Computed values

cubic Mg2AgCd (Fm-3m), uniaxially strained by +2% along [111], zero transverse strain
functional: DFT-PBEsol
mean distance to the closest neighbouring atom: 2.909 angstrom
d_min(Cd–first shell): 2.912 angstrom
d_max from Cd to its first coordination shell: 2.955 angstrom

MgCdF4 (Cmmm)
functional: DFT-PBEsol
volume per atom: 13 Å³ per atom

rhombohedral SnBiSbSe4 (R3m)
functional: r2SCAN+rVV10
heat of formation: -0.1 eV atom⁻¹

Ca2Ti2MnO8 (C2/m)
functional: DFT-PBEsol
net magnetization: 0.2 μB/atom

tetragonal SnO, initial space group P4/nmm
functional: rev-vdW-DF2
ΔE relative to Cmce (form 1): -118.7 meV atom⁻¹

In5ScN6 (P31m)
functional: GFN1-xTB (tight binding)
elastic constant C44: 18.47 GPa
isotropic Poisson ratio (VRH): 0.347
polycrystalline P-wave velocity: 4.178 km s⁻¹
transverse acoustic velocity v_T in polycrystalline form: 2.021 km s⁻¹
Debye temperature derived from elastic moduli: 276.7 K

rocksalt ZnS (Fm-3m)
functional: DFT-PBE
heat of formation: -0.5 eV atom⁻¹
experiment: ZnS (F-43m): formation enthalpy -205.98 kJ/mol (298 K, more stable of two crystalline forms)

rhombohedral Sc2O3 (R-3c)
functional: DFT-PBEsol
minimum optical phonon frequency ω_min at the Γ point (imaginary modes negative): 205.5 cm^-1
average high-frequency dielectric constant: 4.827
zero-frequency electronic refractive index (directional average): 2.197
refractive index difference n_e − n_o: -0.083
experiment: Sc2O3 (Ia-3): electronic permittivity 3.96 (square of refractive index), refractive index 1.91

rhombohedral BiIn3O6 (R3), (0001) biaxial strain, ε = +1%
functional: DFT-PBEsol
lattice parameter a: 5.700 angstrom
c lattice constant: 14.53 angstrom
D_calc: 7.913 g/cm3
mean distance to the closest neighbouring atom: 2.167 angstrom
d_min(In–first shell): 2.126 angstrom
d_max from In to its first coordination shell: 2.276 angstrom

rhombohedral BiFeO3 (R3c)
functional: DFT-r2SCAN
largest on-site spin moment: 3.944 Bohr magnetons
experiment: ordered moment 3.9 μB (for Fe, give or take 0.2, including the spin that spreads onto neighbouring oxygen, at 5 K, by inelastic neutron scattering, on a single crystal)

MnFePd6 (P4/mmm), on the lattice of MnFeNi6
functional: WC
net magnetization: 1.0 μB/atom

trigonal NbMoCSi (P3m1)
functional: DFT-PBEsol
remark: without LO-TO splitting
highest optical phonon frequency at Γ: 636 cm^-1

PdNiGeSi (Pm), at 9 GPa
functional: DFT-r2SCAN
lattice parameter a: 5.394 angstrom
lattice parameter b: 3.372 angstrom
c lattice constant: 11.75 angstrom
D_calc: 8.265 g/cm3
mean distance to the closest neighbouring atom: 2.334 angstrom
d_min(Ge–first shell): 2.328 angstrom

rhombohedral LaLuAl2O6 (R32), (0001) biaxial strain, ε = +1.2%
functional: MACE-MPA-0 (machine-learned potential)
volume per atom: 11 Å³ per atom

trigonal Ce2NAs (P3m1)
functional: PET-OMat-S (machine-learned potential)
elastic constant C11: 53.29 GPa
elastic constant C12: 28.74 GPa
elastic constant C13: 46.67 GPa
elastic constant C33: 129.5 GPa
elastic constant C44: -36.91 GPa

rhombohedral Bi3As5 (R3m), pressure: 1 GPa
functional: DFT-PBEsol
lattice parameter a: 8.185 angstrom
c lattice constant: 10.58 angstrom
D_calc: 8.130 g/cm3
mean distance to the closest neighbouring atom: 2.662 angstrom

InGa2AlSe6 (R3), -2% uniaxial strain along [0001]
functional: DFT (LDA)
energy relative to the unstrained structure: 2.739 meV atom⁻¹
uniaxial tensile stress (negative in compression): -1.960 GPa

rhombohedral CdMnTi2O6 (R-3), 100% unlike-species pairs, R-3 ordering
functional: DFT-PBE
remark: doubtful
direction-averaged hole mass m_h (harmonic mean): 4.237 m0

trigonal LaYO3 (P3m1)
functional: DFT-PBE
heat of formation: -3.5 eV atom⁻¹

YLaCo2Si2 (P4mm), at 2 GPa
functional: DFT-PBEsol
volume per atom: 18 Å³ per atom

orthorhombic ordered W0.5Mo0.5N (Pmm2)
functional: DFT-PBEsol
volume per atom: 10 Å³ per atom

tetragonal VZrC2 (P4/mmm)
functional: DFT (LDA)
heat of formation: -0.5 eV atom⁻¹

hexagonal PbSrPt2O6 (P-6m2)
functional: HSE06@PBE
theoretical smallest valence-to-conduction band gap at the same k-point: 2.791 eV

trigonal GaAl2PAs2 (P3m1), ε_[0001] = -0.75%, uniaxial
functional: GW (G₀W₀@PBE)
theoretical smallest valence-to-conduction band gap at the same k-point: 1.891 eV

cubic Fe7Co (Im-3m), (001) biaxial strain, ε = +2%
functional: WC
density of states N(E) averaged over approximately E_F ± 0.2 eV: 0.799 states/eV per atom
spin polarisation near the Fermi level: 27.01 %
largest on-site spin moment: 2.483 Bohr magnetons

LaGdO2S (P3m1), -3% uniaxial strain along [11-20]
functional: DFT-PBE
net magnetization: 1.4 μB/atom

tetragonal Sc2InN3 (I4/mmm)
functional: SevenNet-l3i5 (machine-learned potential)
volume per atom: 12 Å³ per atom

rhombohedral InGaO3 (R3c), applied [1-100]–[11-20] shear of +1.8%
functional: PET-OMAD-S (machine-learned potential)
energy relative to the unstrained structure: 0.937 meV atom⁻¹
shear stress: 1.455 GPa

Mg3Al2O6 (R3m), +1.6% biaxial strain in the (0001) plane
functional: PET-MAD-S 1.6 (machine-learned potential)
volume per atom: 11 Å³ per atom

tetragonal Ti7Cu3Al4 (P4mm), (001) biaxial strain, ε = -3%
functional: DFT-PBE
remark: doubtful
largest on-site spin moment: 0.033 Bohr magnetons

In3Cu5O4 (Pm)
functional: DFT-PBEsol
density of states N(E) averaged over approximately E_F ± 0.4 eV: 0.122 states/eV per atom

orthorhombic ordered AlSe0.5S0.5 (Pmn2_1)
functional: DFT-PBEsol
heat of formation: -0.7 eV atom⁻¹